Calculated properties

BaBPF10 (#189), +1% biaxial strain in the (0001) plane by PBE → E_strain 0.311 meV/atom, average in-plane normal stress (+ tensile, − compressive) 0.362 GPa
ScGa2AlO6 (#146) by GW (G0W0@PBE) → calculated direct band gap 6.144 eV
In2GaAlS6 (P-6m2), at 1 GPa by MACE-MPA-0 (machine-learned potential) → mean atomic volume 21.0 Å³/atom
Li2Eu (#227) by PET-OMat-S (machine-learned potential) → lowest optical phonon frequency at Γ (imaginary shown as negative) 61.58 cm^-1
monoclinic WO3 (P21/c) by r2SCAN (remark: doubtful) → electron band mass 0.45 mₑ; vs experiment: electron mass = 0.9 m_e (298 K, approximate value)
HfZr2TiO8 (#8) by PBE → calculated direct band gap 3.010 eV
ordered Sn0.25Ge0.75 (#164), -1.6% biaxial strain in the (0001) plane by RPBE → E_strain 5.608 meV/atom, average in-plane normal stress (+ tensile, − compressive) -1.994 GPa
anatase TiO2, started as C2/c by PBEsol → mean atomic volume 11.3 Å³/atom; vs experiment: volume = 11.37 Å³/atom (298 K, diffraction)